First-principles data

formula  symmetry  case  functional  remark  result  lab value
Nb1 P8 Ta1  P4/mmm, #123  -  DFT-LDA  -  mean density of states in a window of roughly ±0.2 eV centred on EF 0.346 states/eV per atom  -
Fe1 Mn3 Ni1 Pd3  Imm2, #44  -  DFT (PBE)  not the ground state  mean density of states in a window of roughly ±0.2 eV centred on EF 0.758 states/eV per atom; spin polarization near the Fermi level -64.58 %; largest local magnetic moment (spin contribution) 3.728 μB  -
NiAs-type SnCu  P63/mmc  -0.5% uniaxial strain along [0001]  PBEsol+D3(BJ)  -  mean density of states in a window of roughly ±0.2 eV centred on EF 0.317 states/eV per atom; Fermi velocity averaged over the Fermi surface 11.27 10⁵ m/s  -
1H-CaAlSi  -  +1.5% isotropic strain within the (0001) plane  PBE+rVV10L  -  mean density of states in a window of roughly ±0.2 eV centred on EF 0.340 states/eV per atom; Fermi velocity averaged over the Fermi surface 6.698 10⁵ m/s; strain-induced change in total energy 5.989 meV atom⁻¹; average in-plane stress (σxx + σyy)/2 (tensile > 0) 2.839 GPa  -
PtNi  P4/nmm  -  r2SCAN meta-GGA  -  mean density of states in a window of roughly ±0.2 eV centred on EF 0.957 states/eV per atom; Fermi velocity averaged over the Fermi surface 3.642 10⁵ m/s; spin polarization near the Fermi level -57.10 %; largest local magnetic moment (spin contribution) 0.855 μB  Ni0.5Pt0.5 (alloy, Fm-3m): ordered moment = 0.28 μB (for Ni, magnetic diffuse neutron scattering)
Cu1 Ru1 Ta1 Ti1  P4mm, #99  -  DFT (PBEsol)  -  mean density of states in a window of roughly ±0.2 eV centred on EF 0.600 states/eV per atom; Fermi velocity averaged over the Fermi surface 2.837 10⁵ m/s; arithmetic mean of the Voigt and Reuss shear moduli 73.91 GPa; modulus of elasticity (Hill average) 198.4 GPa; elastic stiffness coefficient c11 325.5 GPa; elastic stiffness coefficient c12 142.2 GPa  -
Al1 C1 Ga1 O1  P3m1, #156  -  RPBE  doubtful: the average over energy may be far from the value at the Fermi level itself, and can even change the other way  mean density of states in a window of roughly ±0.2 eV centred on EF 0.122 states/eV per atom  -
tetragonal tungsten silicide  -  -  DFT (PBE)  -  mean density of states in a window of roughly ±0.2 eV centred on EF 0.089 states/eV per atom; arithmetic mean of the Voigt and Reuss shear moduli 189.6 GPa; modulus of elasticity (Hill average) 441.2 GPa; E − E(P6222) -68.35 meV atom⁻¹; Voigt-Reuss-Hill Poisson ratio ν_VRH 0.164; aggregate compressional wave velocity VP 6.967 km s⁻¹  shear modulus = 204 GPa, Young's modulus = 438 GPa (tetragonal), Poisson's ratio = 0.14
Ga2 In1 N4 Y1  Pmmm, #47  -  revTPSS  doubtful  mean density of states in a window of roughly ±0.2 eV centred on EF 0.104 states/eV per atom  -
Mn6 N2 Pd1 Ru1  P4/mmm, #123  -  r2SCAN meta-GGA  -  mean density of states in a window of roughly ±0.2 eV centred on EF 0.779 states/eV per atom; spin polarization near the Fermi level 23.19 %; largest local magnetic moment (spin contribution) 3.588 μB  -
lithium osmate  R-3c, #167  -1.5% isotropic strain within the (0001) plane  RPBE  -  mean density of states in a window of roughly ±0.2 eV centred on EF 0.554 states/eV per atom  -
body-centered cubic vanadium metal  -  -  DFT-LDA  -  mean density of states in a window of roughly ±0.2 eV centred on EF 1.667 states/eV per atom; Fermi velocity averaged over the Fermi surface 4.227 10⁵ m/s  -
C5 Nb1 Ta3 Ti1  Imm2, #44  +1.5% strain along [001], no Poisson relaxation  DFT (PBE)  -  mean density of states in a window of roughly ±0.2 eV centred on EF 0.318 states/eV per atom; strain-induced change in total energy 4.239 meV atom⁻¹; uniaxial tensile stress (negative in compression) 8.238 GPa  -
Cu1 Ge1 Mg2 O4  Cm, #8  uniaxial strain ∥ [001]: -1.5%  rev-vdW-DF2  -  mean density of states in a window of roughly ±0.2 eV centred on EF 0.309 states/eV per atom; strain-induced change in total energy 0.903 meV atom⁻¹; uniaxial tensile stress (negative in compression) -1.656 GPa  -
Cr1 Si4 W1  Cmmm, #65  -0.8% isotropic strain within the (001) plane  r2SCAN meta-GGA  -  mean density of states in a window of roughly ±0.2 eV centred on EF 0.074 states/eV per atom  -
SbVP2Cl2  P-6m2  -  PBE+D3(BJ)  -  mean density of states in a window of roughly ±0.2 eV centred on EF 0.519 states/eV per atom; spin polarization near the Fermi level -3.76 %; largest local magnetic moment (spin contribution) 0.184 μB  -